Computed values

hybrid DFT (HSE06) gives barium manganese arsenide (I4/mmm) a theoretical least direct gap of 1.39 eV.
HSEsol predicts that aragonite-type strontium carbonate has an isotropic shear modulus of 33.8 GPa, an isotropic Young's modulus of 86.5 GPa, an isotropic Poisson's ratio of 0.282, an elastic constant C11 of 78.0 GPa, an elastic constant C12 of 34.9 GPa and an elastic constant C13 of 45.3 GPa. In experiments on SrCO3 (Pnma), the shear modulus is 32 GPa (strontianite (aragonite type), single crystal, 298 K, from single-crystal stiffnesses, Brillouin spectroscopy).
PBE0 gives wolframite-type MgMoO4 (P2/c) a theoretical least direct gap of 4.85 eV. Measurements on MgMoO4 (C2/m) find an optical gap of 4.97 eV (the energy at which the edge's Urbach tails converge, from 100 to 500 K, by optical absorption, on a single crystal).
HSEsol gives CrBr3 (R-3) (remark: the highest of several in any direction) a LO phonon at Γ of 328 cm⁻¹.